Simulation summary

| Formula | Space group | Case | Functional | Remark | Result | lab value |
|---|---|---|---|---|---|---|
| ordered Al₀.₁₂₅Sc₀.₁₂₅Ga₀.₇₅N | C2/m, No. 12 | - | PBEsol | - | atomic volume 10 Å3/atom | - |
| ordered MgS₀.₅Te₀.₅ | P3m1, No. 156 | +1% (0001) biaxial strain | HSEsol | - | calculated Eg 2.4 eV | - |
| CaSO₄ | F4̄3m, No. 216 | +2% strain applied along the [111] axis | RPBE | - | calculated smallest valence-to-conduction band gap at the same k-point 4.730 eV | - |
| double perovskite Ba₂CdWO₆ | - | - | PW91 | - | calculated smallest valence-to-conduction band gap at the same k-point 3.332 eV | - |
| MnCoPdPt | Pmm2, No. 25 | - | PBE | not the ground state | crystal density 12.21 g cm⁻³; mean nearest-neighbor separation 2.668 angstrom; length of lattice vector a 2.769 angstrom; b-axis length 3.717 angstrom; c lattice constant 5.488 angstrom; mean Pt-site bond distance (CN = 12) 2.706 angstrom | - |
| TiGe2N4 | R3m | - | PBE | - | formation energy per atom -0.3 eV atom⁻¹ | - |
| Ag₂FCl | P4/mmm, No. 123 | - | PBEsol | - | formation energy per atom -0.6 eV atom⁻¹ | - |
| Au3Cu | Pm-3m | +1.5% biaxial strain in the (001) plane, other dimensions held | PET-OMat-S (machine-learned potential) | without LO-TO splitting | ω_max(Γ) 140 cm^-1 | - |
| anatase-type ZrO₂ | - | - | SevenNet-l3i5 (machine-learned potential) | - | formation energy per atom -3.3 eV atom⁻¹ | ZrO2 (P21/c): formation enthalpy -1101 kJ/mol (at 298.15 K) |
| auricupride (AuCu₃) | - | - | PBEsol | - | density of states within about 0.2 eV of the Fermi energy 0.282 states/eV per atom | - |
| TaMnIrAl | F4̄3m, No. 216 | - | WC | - | calculated Eg 0.0 eV | - |
| WSi₃C₄ | P3m1, No. 156 | - | optB88-vdW | - | formation energy per atom 0.0 eV atom⁻¹ | - |